Q: What does r2SCANh give for Pb2TiSnO6 (P4mm)?
A: The E_form is -2.05 eV atom⁻¹.

Task: estimate the HSE06 result for delta′-NbN (P63/mmc).
Answer: computed band-gap energy 0.00 eV
Measurements on NbN (Fm-3m) find a band gap of 0 eV (a metal, no gap).

Task: estimate the r2SCAN result for cubic Li3Rh3In2 (Pn-3m).
Answer: magnetic moment 0.00 μB per atom

Q: What does r2SCAN give for Hf2Nb7B2C9 (Cmmm) (no spin)?
A: The computed band-gap energy is 0.00 eV.

Task: estimate the r2SCAN result for trigonal BaV3S6 (P-31m) (remark: the magnetic order is undecided).
Answer: magnetic moment 0.50 μB per atom

Q: What does r2SCAN+U give for orthorhombic Lu2Mn6O9 (Cmc21)?
A: The V/N is 11.6 Å3/atom.

Q: What does r2SCAN give for CsCuSe (Cmcm)?
A: The E_form is -0.79 eV atom⁻¹.

Task: estimate the HSE06 result for trigonal Er2Mg3Sb4 (P-3m1) (remark: 4f levels left out).
Answer: computed minimum direct energy gap 0.49 eV

Task: estimate the r2SCAN result for orthorhombic perovskite YGaO3.
Answer: mass density 6.25 g/cc, energy relative to the most stable decomposition products 31 meV/atom and cohesive energy (E_coh) 6.10 eV atom⁻¹

Task: estimate the PBEsol result for tetragonal Ag2RaGeS4 (I-42m).
Answer: computed minimum direct energy gap 1.15 eV

Task: estimate the r2SCAN result for orthorhombic CaLa2B2N4 (Immm).
Answer: magnetic moment 0.00 μB per atom

Q: What does r2SCAN+rVV10 give for Li2TcI6 (P-31m)?
A: The computed minimum direct energy gap is 0.84 eV.